ScCo2 (Fd-3m): theory against experiment

### Debye temperature
| source | value | notes |
|---|---|---|
| DFT (PBEsol) | 418.1 K | calculated |
| MACE-MPA-0 (machine-learned potential) | 390.6 K | calculated |
| PET-OMat-S (machine-learned potential) | 379.2 K | calculated |
| measured | 457 K | MgCu2 type, calorimetric, extrapolated to 0 K |

### Band gap
| source | value | notes |
|---|---|---|
| OFR2 | 0.00 eV | calculated |
| r2SCAN+rVV10 | 0.00 eV | calculated |
| WC | 0.00 eV | calculated |
| PBEsol+DMFT | 0.00 eV | calculated |
| optB86b-vdW | 0.00 eV | calculated |
| PBE+rVV10L | 0.00 eV | calculated |
| DFT (PBE) | 0.00 eV | calculated |
| vdW-DF-C09 | 0.00 eV | calculated |
| DFT (PBEsol) | 0.00 eV | calculated |
| revPBE | 0.00 eV | calculated |
| DFT-LDA | 0.00 eV | calculated |
| DFT (r2SCAN) | 0.00 eV | calculated |
| HISS | 0.00 eV | calculated |
| PBEsol+SOC | 0.00 eV | calculated |
| measured | 0 eV | MgCu2 type, a metal, no gap |

### Lattice constant a
| source | value | notes |
|---|---|---|
| DFT (PBE) | 6.894 Å | calculated |
| revPBE+D3 | 6.781 Å | calculated |
| optB88-vdW | 6.851 Å | calculated |
| rVV10 | 6.909 Å | calculated |
| PBE+D3 | 6.807 Å | calculated |
| DFT (PBEsol) | 6.775 Å | calculated |
| revPBE | 6.95 Å | calculated |
| r2SCAN+D4 | 6.874 Å | calculated |
| DFT (r2SCAN) | 6.891 Å | calculated |
| vdW-DF-cx | 6.792 Å | calculated |
| DFT-LDA | 6.666 Å | calculated |
| optB86b-vdW | 6.822 Å | calculated |
| RPBE | 6.97 Å | calculated |
| BLYP | 6.968 Å | calculated |
| measured | 6.928 Å | MgCu2 type |
| measured | 6.921 Å | C15 Cu2Mg type |
| measured | 6.89 Å | diffraction |

### Formation energy
| source | value | notes |
|---|---|---|
| MS2 | -0.296 eV/atom | calculated |
| PBE0 | -0.207 eV/atom | calculated |
| optB86b-vdW | -0.378 eV/atom | calculated |
| BEEF-vdW | -0.338 eV/atom | calculated |
| PBE+D3 | -0.388 eV/atom | calculated |
| DFT (PBE) | -0.357 eV/atom | calculated |
| rVV10 | -0.369 eV/atom | calculated |
| vdW-DF-cx | -0.372 eV/atom | calculated |
| hybrid DFT (HSE06) | -0.21 eV/atom | calculated |
| DFT (r2SCAN) | -0.275 eV/atom | calculated |
| DFT (PBEsol) | -0.37 eV/atom | calculated |
| optB88-vdW | -0.402 eV/atom | calculated |
| DFT-LDA | -0.437 eV/atom | calculated |
| PET-OMat (a learned potential that was trained on PBE), at its own relaxed structure and not DFT's | -0.352 eV/atom | calculated |
| measured | -97.49 kJ/mol, or -0.3368 eV/atom | formation enthalpy, powder, direct synthesis calorimetry |
| measured | -97.5 kJ/mol, or -0.337 eV per atom | formation enthalpy, give or take 0.022, by direct synthesis calorimetry |

### Volume
| source | value | notes |
|---|---|---|
| MACE-MPA-0 (a learned potential that was trained on PBE), at its own relaxed structure and not DFT's | 13.65 Å³/atom | calculated |
| vdW-DF-cx | 13.05 Å³/atom | calculated |
| DFT (r2SCAN) | 13.67 Å³/atom | calculated |
| hybrid DFT (HSE06) | 15.04 Å³/atom | calculated |
| DFT (PBEsol) | 12.96 Å³/atom | calculated |
| rev-vdW-DF2 | 13.26 Å³/atom | calculated |
| r2SCAN+D4 | 13.54 Å³/atom | calculated |
| PBE0 | 14.95 Å³/atom | calculated |
| HSE06+D3 | 14.07 Å³/atom | calculated |
| DFT (PBE) | 13.65 Å³/atom | calculated |
| DFT-LDA | 12.34 Å³/atom | calculated |
| RPBE | 14.11 Å³/atom | calculated |
| LAK | 14.66 Å³/atom | calculated |
| r2SCAN+rVV10 | 13.52 Å³/atom | calculated |
| measured | 13.63 Å³/atom | diffraction |